Ge2NbTi in Pmm2 by WC → mean atomic volume 16.3 Å3/atom
inverse spinel Ga2MgO4 in Imma, -2.4% [010] uniaxial strain by r²SCAN → mean atomic volume 10.0 Å3/atom
15R-SZn, relaxed from R3m polymorph 2 by r²SCAN → mean atomic volume 19.6 Å3/atom; vs experimental value: volume 19.85 Å³/atom (15-layer polytype, diffraction)
Ga3AsSb2 in I-4m2 by PET-MAD-S 1.6 (machine-learned potential) → mean atomic volume 26.8 Å3/atom
GeO8Zr3 in Pmm2 by LDA → mean atomic volume 10.7 Å3/atom; vs experimental value: GeO8Zr3 (I-42m): volume 10.91 Å³/atom (diffraction)
GaN4PSr2 in P4mm by PBEsol → mean atomic volume 13.2 Å3/atom
ordered InTe0.5S0.5 in Fmmm, at a pressure of 4 GPa by PBEsol → mean atomic volume 24.6 Å3/atom
AlBN2 in P-3m1, at 1 GPa by SevenNet-0+D3(BJ) (machine-learned potential) → mean atomic volume 11.0 Å3/atom
C3Ge2Pb5 in P3m1, at a pressure of 1.5 GPa by PET-MAD-S 1.6 (machine-learned potential) → mean atomic volume 23.0 Å3/atom
ordered Hf0.25Ti0.75O2 in Cm by PBEsol → mean atomic volume 12.5 Å3/atom
B4FeMn4Ni in C2/m by PBEsol → mean atomic volume 8.5 Å3/atom
Ta5NbC6 in C2/m, -0.8% uniaxial strain along [100] by r²SCAN → mean atomic volume 11.1 Å3/atom
hexagonal TeZn in P6_3mc by PBEsol → mean atomic volume 27.9 Å3/atom; vs experimental value: volume 27.59 Å³/atom (diffraction)
Ga3Li in Pm-3m by PBE → mean atomic volume 17.0 Å3/atom
Ga3Al3As2Sb4 in Cm by PBE+D3(BJ) → mean atomic volume 27.2 Å3/atom
HfSe6Te2W3 in Pmm2 by PBE+D3(BJ) → mean atomic volume 21.8 Å3/atom
LiAc4HgGe2 in R-3m, +1% uniaxial strain along [0001] by PBEsol → mean atomic volume 29.6 Å3/atom
O9Pb3Ti2Zr in P4mm by PBE → mean atomic volume 14.4 Å3/atom
ZnSnO3 in R32 by SevenNet-0 (machine-learned potential) → mean atomic volume 11.9 Å3/atom
cubic BaO3Zr by PBEsol → mean atomic volume 14.6 Å3/atom; vs experimental value: volume 14.73 Å³/atom (diffraction)
SiZr in Cmmm by PET-OMat-S (machine-learned potential) → mean atomic volume 18.2 Å3/atom; vs experimental value: SiZr (Cmcm): volume 17.49 Å³/atom (diffraction)
N3W2Zr in I4/mmm by PBEsol → mean atomic volume 10.5 Å3/atom
Mo by MACE-MPA-0 (machine-learned potential) → mean atomic volume 15.6 Å3/atom; vs experimental value: volume 15.58 Å³/atom (diffraction)
AlAs4BGa2 in Pm, -1.5% [100] uniaxial strain by GFN1-xTB (tight binding) → mean atomic volume 20.2 Å3/atom
rutile GeO2 in P42/mnm, at 16 GPa by rigid-ion Morse (force field) → mean atomic volume 8.9 Å3/atom; vs experimental value: GeO2 (P42/mnm) at ambient pressure: volume 9.26 Å³/atom (diffraction)
orthorhombic perovskite BaS3Zr by CHGNet 0.3.0+D3(BJ) (machine-learned potential) → mean atomic volume 24.6 Å3/atom
sinoite (N2OSi2), (001) in-plane biaxial strain of -3% by PBEsol → mean atomic volume 11.3 Å3/atom; vs experimental value: unstrained N2OSi2 (Cmc21): volume 11.81 Å³/atom (diffraction)
ordered Mg0.5Hg0.5Se in R3m by MACE-MPA-0 (machine-learned potential) → mean atomic volume 29.0 Å3/atom
ordered Cd0.5Zn0.5Te in P3m1 by PET-OMat-S (machine-learned potential) → mean atomic volume 32.9 Å3/atom
AgBr in F-43m by GFN1-xTB (tight binding) → mean atomic volume 31.6 Å3/atom; vs experimental value: AgBr (Fm-3m): volume 24.07 Å³/atom (diffraction)
Hf2O6PbSr in P4/mmm by r²SCAN → mean atomic volume 14.0 Å3/atom
Al3C3Sc in P6_3/mmc, +1% [0001] uniaxial strain by r²SCAN → mean atomic volume 11.7 Å3/atom; vs experimental value: unstrained Al3C3Sc (P63/mmc): volume 11.68 Å³/atom (diffraction)